Formula	Symmetry	Functional	Cell volume per atom [Å^3/atom]	experimental value
Li8Sb2Te	Immm	r²SCAN	19	-
Ca₂Ir₂Si	C2/c, monoclinic	r²SCAN	20	volume = 20.21 Å³/atom (diffraction)
Ti₄ZnSi₇	I-4m2, tetragonal	r²SCAN	14	-
NaPtPb₂	Cmcm, orthorhombic	r²SCAN	25	-
LiSiBO4	I-4	r²SCANh	9	volume = 9.29 Å³/atom (diffraction)
Y₃Ir	Pnma, orthorhombic	r²SCAN	27	-
InAlO₃	R3c, rhombohedral	r²SCAN	10	-
V9Fe3Ga4	Pm	r²SCAN	13	-
TiFeNi₁₄	P4/mmm, tetragonal	r²SCAN	11	-
ScV₂Ga₄	I4/mmm, tetragonal	r²SCAN	16	-
ZnBeTe2	I-42d	r²SCAN+rVV10	25	-
Ba₂MnO₃	C2/c, monoclinic	HSE06	18	Ba2MnO3 (Cc): volume = 17.88 Å³/atom (diffraction)